Computed values

Compound	Symmetry	Case	measured	Method	Remark	Result
neutral aqueous hydrolysis of the Si-O bond in the HSQ model cluster SiH(OSiH$_{3}$)$_{2}$-OSiH$_{3}$	-	associative pathway in pure water, 3 extra explicit H2O	-	ωB97M-V/C-PCM//B3LYP-D4	this method missed its lab check	Gibbs energy barrier at 25 °C (largest rise from the reactants or any minimum reached first) 93.9 kJ/mol; log10 of the Eyring rate per bond in s⁻¹ (25 °C, in pure water) -3.7
CHNH$_{2}$* → CNH$_{2}$* + H* on Mo(321)	-	-	-	harmonic transition-state theory on RPBE//rev-vdW-DF2	-	log10 of the forward rate constant in s⁻¹ (200 °C) 7.7; log10 of the forward rate constant in s⁻¹ (300 °C) 8.6; log10 of the forward rate constant in s⁻¹ (400 °C) 9.3; log10 of the backward rate constant in s⁻¹ (300 °C, per site at unit coverages) 2.8
wurtzite ZnO containing 33.3 at.% magnesium relative to total cations	-	(0001) film, biaxial strain ε = +2%, one Zn$_{32}$Mg$_{16}$O$_{48}$ quasirandom cell, no domain walls	-	DFT-PBEsol	not checked against measurements	elastic constant C11 190 GPa; elastic constant C12 106 GPa; elastic constant C13 99 GPa; elastic constant C33 145 GPa; elastic constant C44 46 GPa
hydroxylated monoclinic HfO$_{2}$ (001) facet with 7.6 μ-OH groups per nm²	-	surface Hf atom (bonded to 6 O, and to O of the adsorbate; 1.0 Å below the adsorbate-free surface's top heavy atom) beside reacted acetylacetone (enol) (split into C5H7O2 (on Hf) and H (on O)), coverage = 0.95/nm2	-	r2SCAN on r2SCAN+rVV10 geometries	other products may be lower	Bader charge of Hf (ground state) 2.69 e; Bader charge of Hf (with the core hole, counting its charge) 2.83 e
TiAl	P4/mmm	free-standing 0.6 nm diameter [110] nanowire, indices of the four-atom cell, 5 atoms per repeat, as Al3Ti2	-	DFT (r2SCAN)	not checked against measurements; magnetic here, unlike the bulk, perhaps spuriously	excess energy over the bulk crystal (0 K, surplus atoms referred to Al metal) 1.260 eV/atom; excess energy per nominal surface area (0 K, surplus atoms referred to Al metal) 1.89 J/m²
HBr + In(OH)$_{2}$(NH$_{2}$)(H$_{2}$O) → NH$_{3}$ + InBr(OH)$_{2}$(H$_{2}$O) (in water)	-	1 M in pure H2O, no dissociation, no explicit solvent waters	-	ωB97M-V/SMD//B3LYP-D4	checked against only a few measurements	Gibbs energy of reaction at 25 °C -68.9 kJ/mol; electronic energy of reaction -75.4 kJ/mol
substitutional Cl at the O site in a-InGaZnO with In:Ga:Zn = 3:2:1	-	oxygen position formerly bound to gallium (1.82 Å), zinc (1.88 Å) and indium (2.14 Å)	-	DD-PBE0	a learned potential made the glass; not checked against measurements; one site in one model	reaction energy of filling the O vacancy (negative if favourable) (from ½Cl2, charge 0 when empty and +1 when filled, Fermi level at the conduction band minimum) -1.18 eV; reaction energy of filling the O vacancy (negative if favourable) (from ½Cl2, charge +2 when empty and +1 when filled, Fermi level at the conduction band minimum) -1.88 eV
carbon-doped oxide (SiCOH) with two CH3 for every three Si (amorphous Si$_{27}$C$_{18}$O$_{45}$H$_{54}$ model)	-	one Kr atom, at the saddle point of the hop through one cell's limiting aperture, centered 1.93 Å from the closest atom of the undeformed glass, nearest contact Kr–H 2.76 Å	-	r2SCAN+rVV10	the glass is a bond-switching model	Bader charge of Kr 0.01 e; largest displacement of an atom of the glass 0.93 Å; strain energy of the glass 0.15 eV
amorphous InGaZnO4 with 6.9 OH per nm²	-	band of the O-H stretch of OH bonded to two Zn (the lower in wavenumber of 2 such; one mode per cell), 1.2 nm² cell	-	DFT-PBEsol	one small patch, and a learned potential made the glass	mean length of the stretching bonds 0.976 Å
the gas-phase dissociative electron attachment e⁻ + SnMeBr2 → SnBr2⁻ + CH3	-	-	-	r2SCAN-D4//ωB97X-D3(BJ)	not checked against measurements	thermochemical threshold energy at 0 K -0.82 eV
GeO$_{2}$ glass	-	reaction Ge-O + HF → Ge-F + H-O of one molecule with one Ge-O bond, site-averaged over 3 representative bonds	-	r2SCAN on r2SCAN+rVV10 geometries	the same calculation in r2SCAN+rVV10 missed its lab check on reaction energies; a learned potential made the glass; at some sites the attacked bond doesn't fully break	reaction energy (from the free gas and the empty glass, negative if favourable) -0.04 eV
clean (111) surface of platinum	-	reaction MoO2Cl2 → MoO2Cl* + Cl*, simulation cell cross-section 1.07 nm²	-	rev-vdW-DF2//r2SCAN+rVV10	r2SCAN+rVV10 missed its lab check on barriers; a higher saddle may lie on the way; a lower path may exist; its electronic state is in doubt; the adsorbed molecule has a nearly broken bond	activation barrier (from the adsorbed state) 0.10 eV
hcp Pb	P63/mmc	-	a = 3.48, c = 5.59 Å (diffraction)	DFT (r2SCAN)	-	lattice constant a 3.505 Å; lattice constant c 5.827 Å
β-Si$_{3}$N$_{4}$	P6$_{3}$/m	Si vacancy neighboring a P-for-Si substitution, charge -3, atom: N with 2 Si at 1.61 to 1.62 Å, 1.9 Å from the defect	-	HSE06 ΔSCF on r2SCAN geometries	such values missed their lab check	core-level N 1s binding-energy shift (relative to the same site in the perfect crystal) -4.06 eV; core-level N 1s binding-energy shift (relative to the mean over N's sites in the perfect crystal) -3.96 eV
thermal ALD of Rh on Rh(111) from Rh(hfac)(CO)2, then H2O	-	doses: 10 Pa for 2 s then 100 Pa for 10 s, with 5 s purges, hfac: hexafluoroacetylacetonate	-	a mean-field microkinetic model on optB88-vdW//rev-vdW-DF2 (worse than guessing on published processes)	this model missed its lab check; the model has no sink for the precursor's carbon, so any that stays limits growth; no sign that the precursor is stable	highest temperature of the ALD window (scanned from 50 to 400 °C) 400 °C
gaseous Hf(O)H⁻	-	singlet, anion of: hydridooxohafnium	-	ωB97X-D3(BJ)	-	Hf-O distance 1.768 Å; Hf-H distance 1.937 Å; H-Hf-O angle 109 degrees